Computed values

Hg3SSeTe (space group P3m1) / LDA / heat of formation -0.20 eV per atom
Hg3ZnTe4 (space group Amm2), at 2 GPa / LDA+U / volume per atom 30.6 Å3/atom
ScBiO3 (space group Cc), +3% biaxial strain in the (001) plane, other dimensions held / PBEsol / computed E_g 2.76 eV
Na4AuIBrCl (space group P2/m), +1.6% uniaxial strain along [001], other dimensions held / PBEsol / softest optical mode frequency at q = 0 (negative if unstable) 30.76 cm-1 / relative permittivity ε_r (electronic contribution, averaged over directions) 3.755 / polarization-averaged long-wavelength refractive index 1.938
ScRhAu2 (space group P4/mmm) / MS2 / electronic density of states near the Fermi level (within about 0.2 eV) 0.161 states/eV per atom
Cu4S3O (space group I-42m), at 2.5 GPa / LDA / electronic density of states near the Fermi level (within about 0.2 eV) 0.408 states/eV per atom
TaPd2Pt (space group P4/mmm), on the lattice of VPd2Pt / MS-B86bl / electronic density of states near the Fermi level (within about 0.2 eV) 1.281 states/eV per atom / average v_F 2.486 10⁵ m/s
Mg2Zn2STe3 (space group Pmm2), +1% uniaxial strain along [100] / LDA / computed E_g^dir 1.099 eV
Ga4Te3Se (space group P3m1), at 6 GPa / M08-HX / computed E_g^dir 3.632 eV
Zr3GeO8 (space group I-42m) / PET-MAD-S 1.6 (machine-learned potential) / volume per atom 11.0 Å3/atom [experiment: volume = 10.91 Å³/atom (diffraction)]
B1 strontium monoxide, -2.4% uniaxial strain along [111] / M05 / computed E_g^dir 6.123 eV [experiment: SrO (Fm-3m): smallest direct gap = 5.79 eV (at X, at an unstated temperature, by optical measurements, on a single crystal)]
LuTi2Mn3 (space group P4/mmm) / r2SCAN (remark: doubtful) / electronic density of states near the Fermi level (within about 0.2 eV) 1.005 states/eV per atom / spin polarisation near the Fermi level -37.88 % / highest spin magnetic moment among all atomic sites 3.515 μB
Rb2P3N3 (space group Fmmm) / r²SCAN+D3(BJ) / volume per atom 24.3 Å3/atom
Mo4AlC2As (space group P-6m2) / rVV10 / computed E_g 0.00 eV
Y4ZnAl (space group P4/mmm) / r2SCAN / electronic density of states near the Fermi level (within about 0.2 eV) 1.020 states/eV per atom / intraband plasma frequency ω_p (isotropic average) 2.658 eV / ω_p (basal plane) 2.749 eV / Drude ħω_p (c-axis component) 2.465 eV / bulk resistivity × MFP, directional mean 20.48 10⁻¹⁶ Ω m² / basal-plane resistivity scaling figure of merit (ρ_0λ) 19.93 10⁻¹⁶ Ω m²
SrAlGa4 (space group P6/mmm), on the lattice of SrMgGa4 / HISS / electronic density of states near the Fermi level (within about 0.2 eV) 0.317 states/eV per atom
Zn3GeAl (space group P6_3mc) / LDA (remark: doubtful: the k-mesh, or the interpolation on it, may be too coarse) / electronic density of states near the Fermi level (within about 0.2 eV) 0.295 states/eV per atom
Ba5AsP7 (space group Cm), on the lattice of Ca5AsP7 / r2SCAN / computed E_g 0.48 eV
ScFeO3 (space group Amm2) / r2SCAN (remark: not the ground state) / ρ_calc 3.843 g/cm³ / mean nearest-neighbour (NN) spacing 1.956 Å / a-axis lattice constant 3.274 Å / lattice parameter b 3.965 Å / length of lattice vector c 9.905 Å / mean bond length between the Sc site and its 6 nearest neighbours 2.113 Å
elpasolite cesium sodium yttrium fluoride (space group Fm-3m) / PBEsol / volume per atom 18.3 Å3/atom
CdAg5 (space group F-43m) / PBEsol (remark: without LO-TO splitting) / ω_max(Γ) 278 cm-1
HfAuAl (space group P-6m2) / r2SCAN / electronic density of states near the Fermi level (within about 0.2 eV) 0.440 states/eV per atom / average v_F 5.554 10⁵ m/s / energy relative to the F-43m phase 8.74 meV/atom
Fe4HfSi3 (space group P4/mmm) / MACE-MPA-0 (machine-learned potential) / volume per atom 11.5 Å3/atom
VRhSn (space group F-43m) / PBEsol / softest optical mode frequency at q = 0 (negative if unstable) 200.2 cm-1 / lattice thermal conductivity (κ_xx + κ_yy + κ_zz)/3 at 300 K 12.89 W m⁻¹ K⁻¹ / average κ_L at 300 K (isotopically pure) 13.36 W m⁻¹ K⁻¹